DFT results

MgAl2GeN4 (Pmn21) was studied in HSE06, where its theoretical E_g (direct) equals 4.85 eV.

Within HSE06, ilmenite lithium niobate is found to have a theoretical E_g (direct) of 5.50 eV and a theoretical band gap including spin-orbit coupling of 5.50 eV. When LiNbO3 (R3c) is measured, the smallest direct gap is 3.8 eV (single crystal, optical absorption). When LiNbO3 (trigonal, R3c) is measured, the band gap is 4.0 eV.

Within HSE06, RbInTe2 (I4/mcm, tetragonal) is found to have a theoretical E_g (direct) of 2.16 eV.

Hg2GeSe4 (I-4) was studied in r²SCANh, where its theoretical E_g (direct) equals 1.32 eV, its theoretical band gap including spin-orbit coupling equals 1.20 eV, its density equals 6.92 g/cm^3 and its energy above the lowest-energy combination of other phases equals -10 meV per atom. When it is measured, the band gap is 1.17 eV (low-temperature tetragonal) and the density is 7.231 g/cm³ (low-temperature tetragonal, calculated from lattice parameters, X-ray).

silver tetrafluoroaurate (I4/mcm, tetragonal) was studied in PBE0, where its theoretical E_g (direct) equals 4.30 eV, its density equals 6.69 g/cm^3 and its energy above the lowest-energy combination of other phases equals -109 meV per atom.

K2PtCl6-type rubidium hafnium chloride was studied in HSE06, where its theoretical E_g (direct) equals 5.42 eV and its theoretical band gap including spin-orbit coupling equals 5.32 eV.

Within r²SCAN+rVV10, FeSi-type ruthenium monosilicide is found to have a theoretical E_g (direct) of 0.40 eV. In experiments on it, the band gap is 0.31 eV (activated resistivity).

Within r2SCAN, Sr3MoO6 (R-3) is found to have a theoretical E_g (direct) of 2.91 eV.

Within HSE06, ordered SnTe0.25S0.75 (Pm, monoclinic) is found to have a theoretical E_g (direct) of 1.22 eV.

Within HSE06, Sc3AlO6 (R-3, rhombohedral) is found to have a theoretical E_g (direct) of 6.34 eV.

KNbS5 (P2_1/c, monoclinic) was studied in r²SCANh, where its theoretical E_g (direct) equals 2.23 eV, its theoretical band gap including spin-orbit coupling equals 2.18 eV, its density equals 2.90 g/cm^3 and its energy above the lowest-energy combination of other phases equals -3 meV per atom.

Within HSE06, Ga4SnSb2Te (I-4, tetragonal) is found to have a theoretical E_g (direct) of 0.58 eV, a theoretical band gap including spin-orbit coupling of 0.35 eV, a density of 5.41 g/cm^3 and an energy above the lowest-energy combination of other phases of 23 meV per atom.

Within r²SCANh, LiHgPO4 (Pnma) is found to have a theoretical E_g (direct) of 3.06 eV, a density of 6.01 g/cm^3 and an energy above the lowest-energy combination of other phases of 36 meV per atom.

MgBe2Te3 (Cmc2_1, orthorhombic) was studied in HSE06, where its theoretical E_g (direct) equals 3.35 eV, its density equals 4.59 g/cm^3 and its energy above the lowest-energy combination of other phases equals 34 meV per atom.

Within HSE06, LaDyIn2O6 (Pmn2_1, orthorhombic) (remark: 4f levels left out) is found to have a theoretical E_g (direct) of 4.29 eV.

α-gallium oxide was studied in r²SCANh, where its theoretical E_g (direct) equals 4.83 eV, its density equals 6.52 g/cm^3 and its energy above the lowest-energy combination of other phases equals 18 meV per atom. When Ga2O3 (R-3c) is measured, the smallest direct gap is 5.3 eV (α (corundum)) and the density is 6.44 g/cm³ (corundum, calculated from unit cell).

ordered Hg0.2Cd0.4Zn0.4Se (I-4m2, tetragonal) was studied in HSE06, where its theoretical E_g (direct) equals 1.23 eV.

RbCuTe3 (P-1, triclinic) was studied in HSE06, where its theoretical E_g (direct) equals 1.03 eV, its density equals 5.19 g/cm^3 and its energy above the lowest-energy combination of other phases equals 51 meV per atom.

zinc-blende MgSe (F-43m) was studied in HSE06, where its theoretical E_g (direct) equals 3.67 eV and its theoretical band gap including spin-orbit coupling equals 3.53 eV. Measurements on it find a band gap of 4.05 eV (zinc blende, 300 K) and a band gap of 4.0 eV (zincblende).

Within HSE06, Mg3Al2Se6 (R3, rhombohedral) is found to have a theoretical E_g (direct) of 3.15 eV, a theoretical band gap including spin-orbit coupling of 3.09 eV, a density of 3.41 g/cm^3 and an energy above the lowest-energy combination of other phases of 36 meV per atom.

LuYO3 (P63/mmc) was studied in HSE06, where its theoretical E_g (direct) equals 4.81 eV.

Ni2Mn3O8 (C2/m, monoclinic) was studied in r²SCANh, where its theoretical E_g (direct) equals 2.75 eV, its density equals 5.36 g/cm^3 and its energy above the lowest-energy combination of other phases equals 32 meV per atom.

tetragonal lanthanum vanadate (I4_1/amd, tetragonal) was studied in HSE06, where its theoretical E_g (direct) equals 4.60 eV and its theoretical band gap including spin-orbit coupling equals 4.58 eV. In experiments on LaVO4 (monoclinic monazite, P21/c), the band gap is 3.5 eV (powder).

K2Mn3(HPO3)4 (R-3m, rhombohedral) was studied in r²SCAN+U, where its theoretical E_g (direct) equals 4.76 eV.

Ga2SiTe (I-42d, tetragonal) was studied in HSE06, where its theoretical E_g (direct) equals 1.59 eV, its theoretical band gap including spin-orbit coupling equals 1.27 eV, its density equals 4.71 g/cm^3 and its energy above the lowest-energy combination of other phases equals 28 meV per atom.

Within HSE06, RbSmS2 (R-3m, rhombohedral) (remark: 4f levels left out) is found to have a theoretical E_g (direct) of 3.72 eV.

Within HSE06, NdTeF (P4/nmm, tetragonal) (remark: 4f levels left out) is found to have a theoretical E_g (direct) of 1.14 eV.

Within HSE06, barium antimonate (P-31m, trigonal) is found to have a theoretical E_g (direct) of 4.94 eV and a theoretical band gap including spin-orbit coupling of 4.83 eV.

Within HSE06, ordered Mg0.25Zn0.75S (I-42m, tetragonal) is found to have a theoretical E_g (direct) of 3.67 eV. Measurements on Mg0.25Zn0.75S (alloy, P63mc) find a band gap of 3.95 eV (film, 300 K, optical transmission).

Within r²SCANh, WO3 (P21/c) is found to have a theoretical E_g (direct) of 3.07 eV, a theoretical band gap including spin-orbit coupling of 3.02 eV and a density of 7.28 g/cm^3. In the lab, WO3 (monoclinic, P21/c) shows a band gap of 2.8 eV. In the lab, WO3 (phase not stated) shows a band gap of 2.7 eV (indirect, approximate). In the lab, WO3 (triclinic, P-1) shows a density of 7.16 g/cm³.

Tl2SeBr2Cl4 (I4/m, tetragonal) was studied in HSEsol, where its theoretical E_g (direct) equals 3.15 eV, its theoretical band gap including spin-orbit coupling equals 2.78 eV, its density equals 5.27 g/cm^3 and its energy above the lowest-energy combination of other phases equals 6 meV per atom.

PrPS (Pnma) was studied in HSE06 (remark: 4f levels left out), where its theoretical E_g (direct) equals 1.23 eV.